[DFT (PBEsol)] Co2PdPtNi2 [P3m1, trigonal], SL with (m, n) = (1, 1): mean atomic volume = 12.2 Å3/atom
[DFT (PBEsol)] Si6GeCSn4 [Pc, monoclinic], SL with (m, n) = (2, 2): formation enthalpy = 0.20 eV per atom
[DFT (r2SCAN)] HfSe2, ultrathin sheet, 180°-twisted bilayer with Se directly above non-interfacial Se: calculated minimum direct energy gap = 1.702 eV
[DFT (r2SCAN)] YAgSn [P63mc]: lattice parameter a = 4.706 Å, lattice constant c = 7.446 Å, volumetric mass density = 7.337 g/cc, mean distance to the closest neighbouring atom = 2.888 Å, average nearest-neighbor distance around Sn (CN = 10) = 3.123 Å [lab value: a = 4.683, c = 7.372 Å (polycrystal, X-ray diffraction)]
[MACE-MPA-0+D3(BJ) (machine-learned potential)] BiSbSTe2, sheet, two layers, turned 180°, Te over Sb: interlayer binding energy of the bilayer = 0.392 J/m^2
[PBE+D3(BJ)] ordered In0.5Ga0.5S, ultrathin sheet, bilayer, 180° twist, S above a hollow site: interlayer binding energy of the bilayer = 0.283 J/m^2
[DFT (PBE)] GeBi2Te4, ultrathin sheet: EA = 3.89 eV
[DFT (r2SCAN)] TaNbCS [Imm2, orthorhombic]: formation enthalpy = -0.80 eV per atom
[DFT (r2SCAN)] SnSi2GeO8 [P-4m2, tetragonal], SL with (m, n) = (1, 1): calculated bandgap = 4.14 eV
[RPBE] MnFeW2Si4 [Pmc21], 2 + 2 superlattice: net magnetic moment μ = 0.24 μB/atom
[DFT (PBEsol)] In3AlAs2P2 [Cm, monoclinic], SL with (m, n) = (4, 4): electron effective mass m* = 0.05 m0
[MACE-MPA-0 (machine-learned potential)] VMoN2 [P-3m1, trigonal]: formation enthalpy = -0.68 eV per atom
[CHGNet 0.3.0 (machine-learned potential)] Ni6GaGe [P4/mmm, tetragonal], SL with (m, n) = (1, 1): mean atomic volume = 11.4 Å3/atom
[SevenNet-l3i5 (machine-learned potential)] FeRuSiP [Pm, monoclinic], SL with (m, n) = (1, 1): Debye temperature from elastic constants = 496.3 K
[MS2] TiSiC2 [P63mc, hexagonal] (remark: doubtful): harmonic average of the effective mass of holes over crystal directions = 1.702 m0
[DFT (PBE)] Mn2CuCoSnGe [P3m1], 2 + 2 superlattice: net magnetic moment μ = 1.15 μB/atom